Simulation summary

| compound | symmetry | system | theory | remark | result | experimental value |
|---|---|---|---|---|---|---|
| Cu2ZnSiS4 | Pmn21 | Ga substituting for Cu, 1 in 8 | r²SCAN+D3(BJ)+SOC | doubtful: it includes the strain energy of another functional's geometry | substitution energy 1.70 eV | - |
| ordered Sn0.5Si0.5Pb2 | Cm, #8 | - | SevenNet-l3i5 (machine-learned potential) | doubtful: it relaxed to a cell whose proportions differ from the given one's by over 8% | bulk modulus 32 GPa | - |
| Rb3OI(11-20) surface | P6_3/mmc, #194 | 11.6-Å-thick slab | r²SCAN+D4 | - | surface energy 0.17 J/m² | - |
| Sc3RuRh2Ga3 | P-62m, #189 | - | PET-OMat-S (machine-learned potential) | - | formation energy -0.76 eV per atom | - |
| MgPb3S4 | R-3m | - | PET-OMAD-S (machine-learned potential) | - | bulk modulus 58 GPa | - |
| Hf3Si(110) surface | I-4, #82 | 7.6-Å-thick slab | PBEsol | - | density of states within about 0.2 eV of the Fermi level 1.042 states/eV per atom | - |
| Ta3WC3 | R3m, #160 | neutral vacant tantalum site (site 2 of 3), 28-atom supercell | PBEsol | - | density of states within about 0.4 eV of the Fermi level 0.387 states/eV per atom | - |
| CoPd2Ni5 | Immm, #71 | - | PBEsol | - | bulk modulus 214 GPa | - |
| Sr2MgGa3Sn4 | C222 | Sb substituting for Sn (site 1 of 3), 1 in 12 | r²SCAN | - | substitution energy -0.03 eV | - |
| CuCo2As2O8 | P-1, #2 | antimony on the arsenic site, substituted fraction x = 1/8 | HSEsol | - | computed gap between filled and empty levels 2.466 eV; net spin moment of the cell 28 μB; largest spin moment on one atom 2.664 μB | - |
| tetragonal YSi2 | - | tin on the yttrium site, substituted fraction x = 1/10 | r²SCAN | - | lattice constant a 4.013 Å; lattice constant c 14.40 Å; mean distance from the doped site to its 12 nearest neighbours 3.102 Å; change in volume per atom 0.786 % | - |
| 1T-HfS2 | P-3m1 | Ni substituting for Hf, 1 in 9 | r²SCAN+rVV10 | - | lattice constant a 3.596 Å; lattice constant c 5.898 Å; mean distance from the doped site to its 6 nearest neighbours 2.342 Å; change in volume per atom -1.622 % | - |
| Ga3AlAs3Sb(11-20) surface | R3m, #160 | 10.2-Å-thick slab | HSE06 | - | electron affinity 4.07 eV | - |
| MgNi2AuN | P4/mmm, #123 | - | PBEsol | - | density of states within about 0.4 eV of the Fermi level 0.664 states/eV per atom | - |
| CaTl2I4 | C2/m, #12 | - | TM | - | electron effective mass 0.48 electron masses | - |
| Mg5Bi | - | (10-10) film, about 8 Å thick ({11-20} on the underlying hexagonal axes), with In for the outermost Mg | r²SCAN | - | work function 3.88 eV | - |
| Rb2Se5 | C2/m, #12 | - | HSE12 | - | computed band gap 1.98 eV | - |
| InGaAl2P4 | I-42m, #121 | tin on the aluminum site, substituted fraction x = 1/16 | PET-MAD-S 1.6 (machine-learned potential) | - | substitution energy 1.42 eV | - |
| Mn6B2Si | Immm, #71 | nickel on the manganese site (3-fold site), substituted fraction x = 1/24 | HSEsol | - | density of states within about 0.4 eV of the Fermi level 0.292 states/eV per atom; spin polarisation near the Fermi level -10.54 %; largest spin moment on one atom 2.954 μB | - |
| SrAu2Zn2(100) surface | P4/nmm, #129 | 9.0-Å-thick slab | LDA | doubtful: it includes the strain energy of another functional's geometry | surface energy 1.20 J/m² | - |
| PtNi2 | C2/m | (100) surface, 11.6 Å film | HSE06 | - | computed band gap 0.00 eV | - |
| La3PSe2(001) surface | Immm, #71 | 6.4-Å-thick slab | HSEsol | doubtful | work function 2.55 eV | - |
| Sr2CdAs2 | Cmc21 | neutral Cd vacancy, 30-atom cell, from the pure elements | PBEsol+D3(BJ) | doubtful: it includes the strain energy of another functional's geometry | formation energy 2.51 eV | - |
| Pb2CdSeTe2(110) surface | C2/m, #12 | 4.2-Å-thick slab | HISS | - | electron affinity 3.15 eV | - |
| CaAl2Te4(100) surface | P4/nbm, #125 | 4.0-Å-thick slab | PBEsol | - | ionization energy 5.52 eV | - |
| Al2Se3 | Imm2 | - | PET-OMat-S (machine-learned potential) | - | volume 26.2 Å³ per atom | Al2Se3 (Cc): volume = 24.63 Å³/atom (diffraction) |
| CsTlI4 | P2_1/c, #14 | - | r²SCAN | - | computed widest gap near the Fermi level 2.254 eV; computed gap between filled and empty levels 1.520 eV | - |
| Nb2CuCS2 | P3m1 | (11-20) surface, 8.3 Å film | HSEsol | - | computed band gap 0.00 eV | - |
| RuPdGa2 | Fm-3m | neutral Ga-on-Pd antisite, 32-atom cell | r²SCAN+SOC | - | density of states within about 0.4 eV of the Fermi level 0.462 states/eV per atom | - |
| Ti3TaN | Pm-3m | - | optB86b-vdW | - | density of states within about 0.4 eV of the Fermi level 0.684 states/eV per atom | - |
| GaS | I4/mcm, #140 | - | HSE06 | - | computed band gap 0.72 eV | GaS (phase not stated): band gap = 2.5 eV (indirect, bulk) |
| Ag2In2STe3 | C2, #5 | chlorine on the sulfur site, substituted fraction x = 1/4 | HSE06 | - | computed widest gap near the Fermi level 0.902 eV; computed gap between filled and empty levels 0.000 eV | - |